First-principles data

* tetragonal ScZrGe (scandium zirconium germanide) (P4/nmm), (001) surface plane, 22.5 Å slab: PBEsol E_vac − EF 3.14 eV
* tetragonal MgIr2O6 (magnesium iridium oxide) (P42/mnm), (001) surface plane, 13.9 Å slab: HSE06 E_vac − EF 6.38 eV
* Hf3SnSe6Te2 (Cm), sheet, 1 layer: r²SCAN+D3(BJ)+SOC (remark: doubtful) E_vac − EF 5.47 eV
* fcc Pd, (111) surface plane, 13.4 Å slab: LDA E_vac − EF 5.65 eV [measured: work function = 5.67 eV ((111) face, from a review of measurements)]
* Y4AgAl3 intermetallic, (110)-cut slab, ~10 Å thick, outermost Al replaced by In: HSE06 E_vac − EF 3.42 eV
* Ni3Sn-type AlLa3, (0001) surface plane, 8.1 Å slab: HSE06 E_vac − EF 3.22 eV
* monoclinic Ti2TaW2Mo4 intermetallic (C2/m), (100) surface plane, 19.1 Å slab: r²SCAN+SOC E_vac − EF 4.20 eV
* trigonal MnSeTe (P3m1), 2D sheet, 1 monolayer: rVV10 (remark: doubtful) E_vac − EF 4.61 eV
* tetragonal SrPdZnGa2 intermetallic (I-4m2), (100) surface plane, 8.7 Å slab: PBEsol E_vac − EF 3.66 eV
* rhombohedral Sc2SbTe (R3m), (11-20) surface plane, 4.0 Å slab: r2SCAN E_vac − EF 4.05 eV
* rock-salt DySe, (001) surface plane, 11.5 Å slab: r2SCAN E_vac − EF 2.24 eV
* orthorhombic Ti4NiAl7 intermetallic (Immm), (001) surface plane, 18.0 Å slab: r²SCAN-L E_vac − EF 4.20 eV
* NiCu3 (P-6m2), (11-20) surface, 7.5 Å film: PBEsol E_vac − EF 4.51 eV
* hexagonal Ti2CSb (P63/mmc), (10-10) surface plane, 13.9 Å slab: r2SCAN E_vac − EF 3.28 eV
* tetragonal Mn2AlSi (manganese aluminum silicide) (I4/mmm), (100) surface plane, 7.5 Å slab: AM05 E_vac − EF 4.28 eV
* cubic Mo3Zn2N (molybdenum zinc nitride) (P4132), (001) surface plane, 6.7 Å slab: r2SCAN E_vac − EF 4.26 eV
* tetragonal Ag7Cu3 intermetallic (P4mm), (110) surface plane, 8.0 Å slab: HSE06 E_vac − EF 4.15 eV
* hexagonal NiSn intermetallic (P6/mmm), (10-11) surface plane, 8.3 Å slab: PBEsol E_vac − EF 4.64 eV
* tetragonal SrMnGe (strontium manganese germanide) (P4/nmm), (100) surface plane, 6.0 Å slab: HSE06 (remark: doubtful) E_vac − EF 2.72 eV
* tetragonal Ta3Ru4Al intermetallic (P4/mmm), (110) surface plane, 8.6 Å slab: PBEsol E_vac − EF 4.67 eV
* tetragonal Pt8Sn intermetallic (I4/mmm), (110) surface plane, 11.8 Å slab: HSE06 E_vac − EF 5.50 eV
* MgIr4 (I4/m), (110) surface, 4.3 Å film: HSEsol E_vac − EF 4.90 eV
* NbVMn2 intermetallic, (110)-cut slab, ~10 Å thick, outermost Mn replaced by Co: HSE06 E_vac − EF 4.32 eV
* HfPt2Cu intermetallic, (100)-cut slab, ~8 Å slab cut parallel to {110} of the tetragonal parent structure, with Ag occupying the outermost Cu sites: PBEsol E_vac − EF 4.69 eV
* Ca5ZnIn4 intermetallic, (110)-cut slab, ~8 Å thick, outermost In replaced by Al: PBEsol E_vac − EF 3.41 eV
* orthorhombic Ca2YAu3 intermetallic (Cmmm), (010) surface plane, 7.6 Å slab: HSE06 E_vac − EF 2.80 eV
* tetragonal Ba2NbO4 (barium niobium oxide) (I4/mmm), (001) surface plane, 13.2 Å slab: PBEsol E_vac − EF 1.93 eV
* rhombohedral TiW3 intermetallic (R-3m), (0001) surface plane, 4.6 Å slab: r2SCAN E_vac − EF 3.64 eV
* Co2CuAl3 (P4/mmm), (101) surface, 13.4 Å film: r2SCAN (remark: doubtful: the cells may be in different spin or electronic states, so their differences needn't come from the stated change) E_vac − EF 4.11 eV
* trigonal FeCo3Pd2 intermetallic (P3m1), (11-20) surface plane, 3.9 Å slab: HSE06 E_vac − EF 4.37 eV
* NbMo4SSe9, neutral Nb-on-Mo antisite (next to 6 Se) in a sheet, 30-atom cell: r²SCAN+SOC (remark: doubtful) E_vac − EF 5.63 eV
* YAgSn intermetallic, (10-10)-cut slab, ~8 Å thick, outermost Ag replaced by Cd: SOGGA E_vac − EF 4.49 eV